Simulation summary

GdYBi2 (R-3m), using the GdYSb2 cell parameters by DFT (PBE) → max. atomic spin moment ms 6.770 μ_B
MnS (Cmc21), using the MnSe cell parameters by DFT (PBE) → max. atomic spin moment ms 4.695 μ_B [expt.: unstrained MnS (α, Fm-3m): ordered moment = 5 μB (for Mn, low temperature, neutron diffraction)]
MnPS3 (C2/m), ε_biax = +0.5% in the (001) plane by rev-vdW-DF2 → max. atomic spin moment ms 4.165 μ_B, energy relative to the unstrained structure 0.328 meV atom⁻¹, direction-averaged in-plane stress σip (positive for tension) 0.642 GPa [expt.: unstrained MnPS3 (monoclinic layered, antiferromagnetic, C2/m): ordered moment = 4.43 μB (for Mn, neutron powder diffraction)]
Mn2Hf2Ti2Si5 (Ibam) by DFT (PBE) → max. atomic spin moment ms 1.820 μ_B
alpha-MnTe, (0001) biaxial strain, ε∥ = -3%, ε⊥ = 0 by DFT (PBE) → max. atomic spin moment ms 4.004 μ_B, energy relative to the unstrained structure 15.43 meV atom⁻¹, direction-averaged in-plane stress σip (positive for tension) -3.501 GPa, mean carrier speed at the Fermi energy 3.434 10⁵ m/s [expt.: unstrained MnTe (NiAs type, P63/mmc): ordered moment = 5 μB (for Mn)]
Mn2Sn3Ge (I41/amd) by DFT (PBE) → max. atomic spin moment ms 3.580 μ_B
TaTi2VO8 (Cm) by r2SCAN+rVV10 → max. atomic spin moment ms 1.748 μ_B
LaV3O9 (P21/m) by PBE+U → max. atomic spin moment ms 0.000 μ_B